First-principles data

r2SCAN run on Ta8CoSiSb4H2 (I422) finished: largest atom-resolved magnetic moment = 1.47 Bohr magnetons, saturation magnetization = 0.00 T, absolute spin polarisation at the Fermi level = 0.00 %, energy change from FM to the most stable non-FM ordering = -9 meV per magnetic atom
r2SCAN run on TiMnFe4Si2 (P4/mmm, no. 123) finished: largest atom-resolved magnetic moment = 2.79 Bohr magnetons, saturation magnetization = 0.00 T, absolute spin polarisation at the Fermi level = 0.00 %, energy change from FM to the most stable non-FM ordering = -11 meV per magnetic atom
r²SCAN+rVV10 run on Ge31ReTe8Se24 (R3m, no. 160) (remark: the magnetic order is undecided) finished: largest atom-resolved magnetic moment = 0.59 Bohr magnetons, saturation magnetization = 0.01 T, absolute spin polarisation at the Fermi level = 72 %
r²SCAN+U+rVV10 run on Sr3CuO2(O2)2 (P21/c, no. 14) finished: largest atom-resolved magnetic moment = 0.53 Bohr magnetons, saturation magnetization = 0.00 T, energy change from FM to the most stable non-FM ordering = -99 meV per magnetic atom
r²SCAN+U run on WSi2O6 (C2/c, no. 15) (remark: the magnetic order is undecided) finished: largest atom-resolved magnetic moment = 0.91 Bohr magnetons, saturation magnetization = 0.21 T, energy change from FM to the most stable non-FM ordering = 0.0 meV per magnetic atom
r2SCAN run on BaUP2 (R-3m, no. 166) (remark: the magnetic order is undecided) finished: largest atom-resolved magnetic moment = 2.00 Bohr magnetons, saturation magnetization = 0.20 T, absolute spin polarisation at the Fermi level = 96 %
r²SCAN+rVV10 run on KSn30TcSe32 (P1) finished: largest atom-resolved magnetic moment = 2.66 Bohr magnetons, saturation magnetization = 0.03 T
r²SCAN+U run on 6H-BaFeO3 (P63/mmc) (remark: the magnetic order is undecided) finished: largest atom-resolved magnetic moment = 3.80 Bohr magnetons, saturation magnetization = 0.00 T, absolute spin polarisation at the Fermi level = 0.00 %, energy change from FM to the most stable non-FM ordering = -7 meV per magnetic atom [expt.: BaFeO3 (cubic perovskite, Pm-3m): saturation moment per atom = 0.7 μB (powder, in a saturating field, magnetisation)]
r2SCAN run on Fe6GaSb3 (P4/mmm, no. 123) (remark: the magnetic order is undecided) finished: largest atom-resolved magnetic moment = 3.02 Bohr magnetons, saturation magnetization = 0.00 T, absolute spin polarisation at the Fermi level = 0.00 %, energy change from FM to the most stable non-FM ordering = -1 meV per magnetic atom
r2SCAN run on ZrNi4In (F-43m, no. 216) finished: largest atom-resolved magnetic moment = 0.08 Bohr magnetons, saturation magnetization = 0.03 T, absolute spin polarisation at the Fermi level = 19 %
PBEsol run on NdCoSi (P4/nmm, no. 129) (remark: 4f moments left out; the magnetic order is undecided) finished: largest atom-resolved magnetic moment = 0.32 Bohr magnetons, saturation magnetization = 0.06 T, absolute spin polarisation at the Fermi level = 61 %, energy change from FM to the most stable non-FM ordering = 1 meV per magnetic atom
r2SCAN run on TaNi2Ru (P42/mmc, no. 131) finished: largest atom-resolved magnetic moment = 0.34 Bohr magnetons, saturation magnetization = 0.14 T, absolute spin polarisation at the Fermi level = 41 %, energy change from FM to the most stable non-FM ordering = 8 meV per magnetic atom